Simulation summary

Calculations on In3GaTeS3 in Pm (+1% biaxial strain in the (001) plane, other dimensions held) with vdW-DF-cx yield a calculated min. direct gap of 1.330 eV. Calculations on C3H3IO2 in Cmce with HSE06+D3(BJ) yield a volume of 13.4 Å³/atom. Experiment gives it a volume of 13.97 Å³/atom (213 K, diffraction). Calculations on WC-type WN (+3% uniaxial strain along [0001]) with DFT (r2SCAN) yield a strain averaged over the two transverse directions of -0.912 %. Calculations on Ba7Al3O2 in Cmmm with hybrid DFT (HSE06) yield a calculated VBM–CBM gap of 0.00 eV. Calculations on Co3AgCu4 in Cm (+3.38% shear strain between [100] and [010]) with DFT-PBEsol yield a calculated VBM–CBM gap of 0.00 eV. With DFT (r2SCAN), we obtain for Co2Sn in P63/mmc (on the lattice of Co2Ge) a DOS within ~0.2 eV of E_F of 0.908 states/eV per atom, a spin polarization near E_F of -51.72 % and a largest local magnetic moment (spin contribution) of 0.943 Bohr magnetons. With HSE06+D3, we obtain for AlGaTe2 in Cm (-3% biaxial strain in the (001) plane) a calculated VBM–CBM gap of 1.64 eV. With DFT-PBEsol, we obtain for MnNi5Al in P4/mmm (remark: not the ground state) a calculated VBM–CBM gap of 0.00 eV. Calculations on CrGaB2O6 in R-3 (+0.75% uniaxial strain along [0001]) with hybrid DFT (HSE06) yield a calculated VBM–CBM gap of 5.11 eV. Calculations on ZrNiBi in Cmcm with PBEsol+DMFT yield a highest long-lived on-site d-electron moment in the paramagnetic (PM) phase of 0.033 Bohr magnetons, a largest instantaneous d-shell moment m_inst of 1.039 Bohr magnetons and a mass enhancement factor of 1.078. Calculations on Zr2PtS6 in P-31m (+1% biaxial strain in the (0001) plane) with HSE06+D3 yield a calculated min. direct gap of 2.292 eV, a median optical excitation energy of 4.950 eV, an energy relative to the unstrained structure of 1.607 meV per atom and an average in-plane stress (σ_xx + σ_yy)/2 (tensile > 0) of 1.223 GPa. Calculations on MgAl2SnO6 in P-3m1 (at 3 GPa) with HSE06+D3 yield a strong optical absorption onset E_onset at 10 μm⁻¹ of 6.443 eV, a reflectivity R(λ = 589 nm) of 7.157 %, a refractive index at a wavelength of 589 nm of 1.730, an imaginary refractive index (589 nm) of 0.012, a refractive index at a wavelength of 193 nm of 1.928 and an imaginary refractive index (193 nm) of 0.149. With PBEsol+DMFT, we obtain for VTe2 in R3m a highest long-lived on-site d-electron moment in the paramagnetic (PM) phase of 0.776 Bohr magnetons, a largest instantaneous d-shell moment m_inst of 2.019 Bohr magnetons and a mass enhancement factor of 1.777. Calculations on Ti5Mg3 in Cmmm with DFT (r2SCAN) yield a ΔH_f of 0.20 eV atom⁻¹. With SCAN+rVV10, we obtain for LiN3 in R-3m (+3.38% shear strain between [0001] and [1-100]) a calculated min. direct gap of 4.389 eV. Calculations on C8H7Cl4N2O2 in P21/m with r2SCAN+rVV10 yield a calculated VBM–CBM gap of 0.00 eV.